Computed values

VFeSb (space group F-43m)
functional: WC
calculated direct band gap: 0.911 eV

Ga2TeSe, sheet
functional: HSE06@PBE
calculated direct band gap: 1.973 eV

Ba₂GeTe₃ (space group P-3m1, #164)
functional: HSE06@PBE
calculated direct band gap: 1.104 eV

BaO₆SrZr₂ (space group Amm2, #38), +4.5% shear strain between [010] and [001]
functional: HSE06@PBE
calculated direct band gap: 5.640 eV

AlGaInP₃ (space group P3m1, #156), -2.25% uniaxial strain along [1-100], other dimensions held
functional: HSE06@PBE
calculated direct band gap: 1.784 eV

tetragonal F₂Mg
functional: PBE+D3
calculated direct band gap: 6.952 eV
measured: band gap = 12.0 eV

Be₃CdO₄ (space group Pm, #6)
functional: GGA-PBEsol
calculated direct band gap: 1.706 eV

Ga₃InTe₄ (space group P3m1, #156)
functional: r2SCAN+D3(BJ)
calculated direct band gap: 0.666 eV

BaZrO2I2 (space group P4mm)
functional: PBE+D3(BJ)
calculated direct band gap: 1.796 eV

BeZn3Te4 (space group R3m)
functional: GGA-PBEsol
calculated direct band gap: 1.592 eV

AlAs₄Ga₃ (space group P3m1, #156), +1.5% biaxial strain in the (0001) plane, other dimensions held
functional: GGA-PBEsol
calculated direct band gap: 0.444 eV
measured: Ga0.75Al0.25As (alloy, F-43m): band gap = 1.81 eV (film, 300 K, direct, reflectivity)

h-BN (space group P63/mmc), -1% biaxial strain in the (0001) plane
functional: rSCAN
calculated direct band gap: 4.224 eV
measured: BN (hexagonal layered, P63/mmc): smallest direct gap = 6.36 eV (film, 300 K, photocurrent excitation spectroscopy)

H₄KN₂Na (space group Pm, #6), at 4.5 GPa
functional: HSE06@PBE
calculated direct band gap: 3.590 eV

AlAsGaSb (space group Cm, #8)
functional: HSE06@PBE
calculated direct band gap: 0.908 eV

HgMgSe2 (space group P63mc)
functional: HSE
calculated direct band gap: 1.148 eV

SSe₇W₄ (space group Cm, #8), +3% uniaxial strain along [100], other dimensions held
functional: PBE+D3(BJ)
calculated direct band gap: 1.210 eV

BN₂Sb (space group P-3m1, #164), +3% uniaxial strain along [0001]
functional: HSE06@PBE
calculated direct band gap: 2.698 eV

In4GaAlAs6 (space group P3m1), +2.4% biaxial strain in the (0001) plane, other dimensions held
functional: HSE
calculated direct band gap: 0.567 eV

BaCdMgO₆Te (space group F-43m, #216)
functional: HSE06@PBE
calculated direct band gap: 1.880 eV

Pb2ZrTiO6 (space group P4mm), -3% uniaxial strain along [110]
functional: GW (G0W0@PBE)
calculated direct band gap: 3.642 eV

wurtzite AlAs
functional: GGA-PBE
calculated direct band gap: 1.681 eV
measured: AlAs (F-43m): smallest direct gap = 3.0 eV (approximate)

PbSrF4 (space group R-3m), on the lattice of BaSrF4
functional: GW (G0W0@PBE)
calculated direct band gap: 7.346 eV

Al₂Ga₃InN₆ (space group P3m1, #156)
functional: GGA-PBEsol
calculated direct band gap: 0.843 eV

MgZnO2 (space group Pmn21)
functional: LDA
calculated direct band gap: 1.917 eV
measured: MgZnO2 (alloy, P63mc): band gap = 4.5 eV (film)

In₂N₄ScY (space group R-3m, #166), -4.5% uniaxial strain along [11-20]
functional: AM05
calculated direct band gap: 1.686 eV

HfO₈TiZr₂ (space group C222, #21), +3% biaxial strain in the (001) plane, other dimensions held
functional: HSE
calculated direct band gap: 4.429 eV

wurtzite MgTe
functional: GGA-PBEsol
calculated direct band gap: 2.256 eV
measured: band gap = 3.49 eV (β, wurtzite, direct)

ClPZr (space group P3m1, #156), -1.6% biaxial strain in the (0001) plane
functional: GW (G0W0@PBE)
calculated direct band gap: 2.336 eV

ClCu₄I₃ (space group Cm, #8), at 0.5 GPa
functional: HSE06+D3(BJ)
calculated direct band gap: 2.313 eV

AlB₂GaN₄ (space group P3m1, #156), -4.5% biaxial strain in the (0001) plane
functional: GGA-PBE
calculated direct band gap: 1.560 eV

SnSiO4 (space group C2), -3% uniaxial strain along [001], other dimensions held
functional: HSE06@PBE
calculated direct band gap: 4.690 eV

GeO₆Si₂ (space group C222, #21), -1.6% biaxial strain in the (010) plane
functional: HSE06@PBE
calculated direct band gap: 6.424 eV